compound	symmetry	system	theory	remark	result	observed
TaBiO₃S	Cmcm, no. 63	-	DFT (r2SCAN)	-	density 7.14 g/cm³; energy above competing phases 100 meV/atom; cohesive energy 5.62 eV/atom	-
Cs3Al2H5	Cmmm	-	hybrid DFT (HSE06)	-	volume 26.6 Å³/atom	-
BiIr₄As₃	Imm2, no. 44	-	DFT (r2SCAN)	-	formation energy -0.07 eV/atom	-
WFe₂O₆	P4₂/mnm, no. 136	-	DFT-PBE	-	formation energy -1.61 eV/atom	-
MgCuLaS₃	Cmcm, no. 63	-	r2SCAN+rVV10	-	density 4.69 g/cm³; energy above competing phases 18 meV/atom; cohesive energy 4.92 eV/atom	-
Ba3SnN	P4/mmm	-	DFT-PBE	-	formation energy -0.52 eV/atom	-
RbUO3	Pm-3m	-	DFT-PBE	-	largest atomic moment 0.90 μB; magnetisation 0.00 T; lead of parallel spins over the best other order -7 meV per magnetic atom	ordered moment = 0.2 μB (for U, roughly, at a low temperature, by neutron diffraction, on a powder)
lutetium oxyiodide	P4/nmm, no. 129	-	optB86b-vdW	-	volume 22.7 Å³/atom	volume = 22.80 Å³/atom (293 K, diffraction)
IrOs₃Y₂	P6₃/mmc, no. 194	-	DFT-PBE	-	volume 18.1 Å³/atom	-
strontium metaphosphate	Fdd2, no. 43	-	DD-r2SCANH with spin-orbit coupling	-	excess of the least direct gap over the band gap by DD-r2SCANH 0.06 eV	-
LiSbB₂O₆	R-3, no. 148	-	DFT (r2SCAN)	-	formation energy -2.21 eV/atom	-
SnAsPS	Pmn2₁, no. 31	-	hybrid DFT (HSE06)	-	calculated least direct gap 1.03 eV	-
3R beta-indium(III) selenide	-	-	r2SCAN+rVV10	-	density 6.09 g/cm³; energy above competing phases 14 meV/atom; cohesive energy 3.34 eV/atom	In2Se3 (orthorhombic): density = 5.67 g/cm³; In2Se3 (phase not stated): cohesive energy = 3.05 eV per atom (heats of formation)
RbClO3	I-43m	-	DFT-PBE	-	magnetic moment 0.00 μB/atom	-
AgHoSe₂	R3m, no. 160	-	hybrid DFT (HSE06)	4f levels left out	calculated band gap 2.11 eV	-
Ce2OsAl3	R-3m	-	DFT-PBE	-	formation energy -0.44 eV/atom	-
PdCo	Pm-3m, no. 221	-	DFT (r2SCAN)	-	formation energy 0.07 eV/atom	-
Mn2CrTiO6	P1	-	r2SCAN+U	-	magnetic moment 0.20 μB/atom	-
LaTiOsO6	P2/m	-	DFT (r2SCAN)	-	largest atomic moment 1.06 μB; magnetisation 0.00 T; lead of parallel spins over the best other order -98 meV per magnetic atom	-
SnGaNi₆	P-6m2, no. 187	-	r2SCAN+rVV10	-	density 9.59 g/cm³; cohesive energy 4.69 eV/atom; states at Fermi level 0.78 per eV per atom	-
VTaGdO₆	P2₁, no. 4	-	DFT (r2SCAN)	-	density 7.25 g/cm³; energy above competing phases 84 meV/atom; cohesive energy 6.90 eV/atom	-
Ti2FeNiSb2	P-4m2	-	DFT (r2SCAN)	-	magnetic moment 0.00 μB/atom	-
rubidium hexafluorotantalate	R-3, no. 148	-	an optimally tuned hybrid (PBE-based)	-	tuned share of exact exchange at short range 42.3 %; spread of the Wannier function that it's tuned on 0.65 Å²	-
Cs2AgFeBr6	P-3m1	-	r2SCAN+rVV10	-	density 4.76 g/cm³; energy above competing phases 13 meV/atom; cohesive energy 3.09 eV/atom	-
VRb₂Br₄	I4/mmm, no. 139	-	r2SCAN+U+rVV10	-	density 3.88 g/cm³; energy above competing phases 27 meV/atom	-
WCuO₃F₂	P2₁/m, no. 11	-	DFT (r2SCAN)	-	volume 12.7 Å³/atom	-
CrInO₃	Pnma, no. 62	-	DFT-PBE	-	volume 10.8 Å³/atom	-
TiNiLi₂O₄	I4/mmm, no. 139	-	r2SCAN+U	-	formation energy -2.38 eV/atom	-
filled skutterudite Fe₄ThP₁₂	-	gap: HSE06, wavelength: 589, thickness: 500	an independent-particle absorption spectrum (r2SCAN, shifted to HSE06's gap)	-	calculated height of the onset of absorption above the band gap 1.00 eV; spread of the onset of absorption between polarisations 0.00 eV; absorption coefficient at 589 nm 1.61 per μm; limiting solar efficiency of a film 500 nm thick 10.2 %	-
Ca₃C₂O₁₃S₂	P2, no. 3	-	DFT (r2SCAN)	-	magnetic moment 0.00 μB/atom	-
TlMn₄P₃	P4/mmm, no. 123	-	DFT (r2SCAN)	-	largest atomic moment 3.72 μB; magnetisation 0.00 T; lead of parallel spins over the best other order -269 meV per magnetic atom	-
Th₃SbO₆	R3m, no. 160	-	r2SCAN+rVV10	-	formation energy -3.74 eV/atom	-